Simulation summary

crystal; symmetry; system; theory; remark; result; lab value
ordered GaTe0.5S0.5; P-3m1, no. 164; +1.6% uniaxial deformation along [1-100]; HSE06+D3; -; "a 3.882 Å; c-axis lattice parameter 32.85 Å; calculated density 4.680 g/cm^3; mean distance to the closest neighbouring atom 2.464 Å; minimum first-shell coordination distance d_min of S 2.408 Å; maximum first-shell S–neighbour separation r_max 2.431 Å"; -
ordered Sn0.125Si0.875; I-42m, no. 121; -; GFN1-xTB (tight binding); without LO-TO splitting; highest-frequency Γ mode without LO–TO splitting 472 cm^-1; -
Ag2 Ba2 In1 S2 Se4 Y1; C2/m, no. 12; -0.75% uniaxial deformation along [100]; HSE06 hybrid DFT; -; "theoretical smallest direct gap 1.390 eV; harmonic mean of the directional hole effective masses 0.446 m₀; E(ε) − E(0) 0.252 meV atom⁻¹; uniaxial tensile stress (negative in compression) -0.424 GPa"; -
B2 Co3 Zn2; Cmmm, no. 65; spin-polarized, FM; HSE06 hybrid DFT; doubtful: the cell isn't fully relaxed; magnetic moment per atom 0.55 Bohr magnetons per atom; -
In1 Mg2 O6 Sb1; R3, no. 146; -; optPBE-vdW; -; lowest optical phonon frequency at Γ (imaginary shown as negative) 158.1 cm^-1; -
Cl1 K2 N2; C2/m, no. 12; +0.75% uniaxial deformation along [100]; DFT-LDA; -; cell volume per atom 21.0 Å3/atom; -
ordered Sr5N2Se0.5S1.5; P1, no. 1; -3% (010) biaxial strain, out-of-plane dimension fixed; PET-OMAD-S (machine-learned potential); -; "E(ε) − E(0) 17.92 meV atom⁻¹; direction-averaged in-plane stress σip (positive for tension) -4.129 GPa"; -
Br6 I1 Tl1; R-3m, no. 166; -; r2SCAN meta-GGA; -; lowest optical phonon frequency at Γ (imaginary shown as negative) -40.91 cm^-1; -
iron mononitride (FeN); I4/mmm, no. 139; -; HSE03; -; magnetic moment per atom 0.00 Bohr magnetons per atom; -
Ge3 Nb2 Zr2; C2/m, no. 12; -; HISS+SOC; -; theoretical band gap 0.00 eV; -
Ag1 Al2 Cu1 S4; I-42m, no. 121; biaxially strained by +1.5% in the (001) plane; WC; -; harmonic mean of the directional hole effective masses 0.577 m₀; -
C16H10ZnN4S4; C2, no. 5; -; r²SCAN+D3(BJ)-ATM; -; cell volume per atom 12.1 Å3/atom; -
gallium(II) selenide (GaSe); Pnnm, no. 58; -; HSE06 hybrid DFT; -; theoretical band gap 1.82 eV; GaSe (layered): band gap = 2.05 eV (300 K, direct)
Cs2RuF6; P-3m1; -; PBEsol+SOC; -; magnetic moment per atom 0.22 Bohr magnetons per atom; -
Co2 Fe2 Mn3; R3m, no. 160; biaxially strained by -0.5% in the (0001) plane; DFT (PBEsol); -; cell volume per atom 10.0 Å3/atom; -
calcium scandate (CaSc2O4); Pnma, no. 62; at 20 gigapascals; r2SCAN meta-GGA; -; "a 8.960 Å; lattice parameter b 3.077 Å; c-axis lattice parameter 10.78 Å; calculated density 4.336 g/cm^3; mean distance to the closest neighbouring atom 2.080 Å; minimum first-shell coordination distance d_min of O 2.006 Å"; "CaSc2O4 (Pnma): a = 9.65, b = 3.16, c = 11.2 Å (diffraction, on the paper's own axes); CaSc2O4 (Pnma) at ambient pressure: density = 3.89 g/cm³"
ordered AgAl0.5In0.5O2; P2/m, no. 10; -; r2SCAN meta-GGA; -; heat of formation -1.66 eV per atom; -
Ca1 Cu2 S2; P-3m1, no. 164; -; HSE06 hybrid DFT; -; theoretical band gap 2.38 eV; -
Ba2 In1 P2; Cmc21, no. 36; -; MVS; doubtful; electronic density of states near the Fermi level (within about 0.2 eV) 0.280 states/eV per atom; -
Br5 Cl1 Cr1 Cs2; I4mm, no. 107; -; r2SCAN meta-GGA; -; magnetic moment per atom 0.23 Bohr magnetons per atom; -
As1 F1 Mg1 O4 Zn1; C2/c, no. 15; -; SevenNet-0 (machine-learned potential); -; cell volume per atom 11.8 Å3/atom; -
Mn4 Ta5 W1; P4/mmm, no. 123; at 6 gigapascals; HSE06 hybrid DFT; -; electronic density of states near the Fermi level (within about 0.2 eV) 0.349 states/eV per atom; -
ordered HgS0.25Se0.75; Pmm2, no. 25; -; PET-OMat-S+D3(BJ) (machine-learned potential); -; cell volume per atom 28.6 Å3/atom; -
high-pressure clinoenstatite (magnesium metasilicate); -; +2% (100) biaxial strain, out-of-plane dimension fixed; DFT (PBEsol); -; theoretical band gap 4.31 eV; unstrained MgSiO3 (enstatite, Pbca): band gap = 8.8 eV (300 K, normal-incidence specular reflectance)